Simulation summary

CaHTeI [Pmn21]
functional: r2SCAN+rVV10
volume: 31.9 Å³/atom

rhombohedral SbC$_2$H$_2$I$_3$ [R-3m]
functional: r2SCAN+D4
volume: 27.1 Å³/atom

Ge2ClF3 [C2221]
functional: r2SCAN+rVV10
volume: 18.8 Å³/atom

monoclinic UCs$_2$O$_2$Br$_4$ [C2/m]
functional: r2SCAN
volume: 39.3 Å³/atom
experimental value: UCs2O2Br4 (P21/c): volume = 33.64 Å³/atom (diffraction)

trigonal Ga$_3$Pt$_2$ [P-3m1]
functional: optB86b-vdW
volume: 16.7 Å³/atom
experimental value: volume = 15.95 Å³/atom (diffraction)

tetragonal ThLaH$_8$ [P4/mmm]
functional: PBE
volume: 8.8 Å³/atom

monoclinic Ir$_2$PtSrO$_6$ [C2/m]
functional: r2SCAN
volume: 14.3 Å³/atom

AlB2-type YB$_2$
functional: r2SCAN+rVV10
volume: 12.1 Å³/atom
experimental value: volume = 11.98 Å³/atom (diffraction)

DyWN2 [P63/mmc]
functional: r2SCAN
volume: 11.6 Å³/atom

tetragonal ZnBaI$_4$ [I4$_1$/a]
functional: r2SCAN+rVV10
volume: 40.1 Å³/atom

orthorhombic SnLiTeI [Pmm2]
functional: r2SCAN+rVV10
volume: 30.2 Å³/atom

tetragonal ordered Na$_{0.5}$Li$_{0.5}$GaS$_2$ [I-4]
functional: r2SCAN
volume: 21.6 Å³/atom